Crystal  Space group  Functional  Cell volume per atom [Å³ per atom]  experiment
germanium(IV) oxide (GeO2)  P6422, hexagonal  vdW-DF-cx  16.5  GeO2 (P42/mnm): volume 9.22 Å³/atom (diffraction)